First-principles data

Within r²SCAN+rVV10, ZnPb₃O₄ (P4mm) (under uniaxial strain of +1% in the [100] direction) is found to have an electron effective mass m* of 0.45 mₑ.
Ti3Hf (P63/mmc) was studied in DFT-r2SCAN, where its mean density of states in a window of roughly ±0.2 eV centred on E_F equals 0.917 states/eV per atom.
CuAlTe₂ (P3m1) ((0001)-plane biaxial strain: -1%) was studied in PBE0, where its theoretical E_g equals 0.77 eV. Experimentally, unstrained CuAlTe2 (chalcopyrite, I-42d) has a band gap of 2.06 eV (300 K).
Within DFT-PBEsol, SnS₂ (I-42d) is found to have a ρ of 3.705 g/cm3, a mean NN distance of 2.410 angstrom, a lattice parameter c of 10.05 angstrom and an avg. NN distance at the Sn site (4 neighbors) of 2.410 angstrom. Measurements on SnS2 (hexagonal, P-3m1) find a density of 4.5 g/cm³.
CsPbBr₃ (Amm2) was studied in MACE-MPA-0 (machine-learned potential), where its ΔE_f equals -1.47 eV atom⁻¹.
double perovskite Rb₂AgSbCl₆ was studied in DFT-PBEsol, where its electron effective mass m* equals 0.35 mₑ.
Within DFT-PBE, HfSiO₄ (F-43m) is found to have a static dielectric constant κ of 3.9. Measurements on HfSiO4 (amorphous) find a static permittivity of 11.
Within DFT-r2SCAN, Li₂Fe₃TeO₈ (P6₃mc) ((0001)-plane biaxial strain: +2.25%) is found to have a mean density of states in a window of roughly ±0.4 eV centred on E_F of 0.250 states/eV per atom, a spin polarization ratio near the Fermi energy of -99.47 %, a largest local spin magnetic moment μ_spin of 4.013 Bohr magnetons, a strain-induced change in total energy of 7.549 meV per atom and a mean in-plane normal stress in the tension-positive convention of 5.348 GPa.
Within GFN1-xTB (tight binding), Ni3Si (Pm-3m) (-1% biaxial strain in the (001) plane) is found to have an atomic volume of 12.5 Å^3/atom.
Within PET-MAD-S 1.6 (machine-learned potential), Ta₃V₃GaGe (R3) (pressure: 20 GPa) is found to have an atomic volume of 13.8 Å^3/atom.
LiC (P63/mmc) was studied in PBEsol+D3(BJ), where its ⟨v_F⟩ equals 4.557 10⁵ m/s.
Within DFT (LDA), zincblende VN is found to have a mean density of states in a window of roughly ±0.2 eV centred on E_F of 0.929 states/eV per atom, a ⟨v_F⟩ of 2.523 10⁵ m/s and a largest local spin magnetic moment μ_spin of 0.000 Bohr magnetons.
CaRuO3 (Pnma) (-0.8% uniaxial strain along [100]) was studied in CHGNet 0.3.0 (machine-learned potential), where its atomic volume equals 11.7 Å^3/atom. When unstrained CaRuO3 (Pnma) is measured, the volume is 11.29 Å³/atom (diffraction).
Mg₂CaHgSe₄ (R3m) was studied in DFT-PBE, where its electron effective mass m* equals 0.31 mₑ.
zincblende AlAs (F-43m) (pressure: 2 GPa) was studied in DFT-PBEsol, where its mean high-frequency relative permittivity equals 9.419. Measurements on AlAs (zincblende, F-43m) at ambient pressure find an electronic permittivity of 8.16.
Within DFT-PBE, a sheet of AlIn4GaTe3Se3 (+0.75% biaxial strain in its plane) (remark: doubtful) is found to have an electron affinity of 4.06 eV.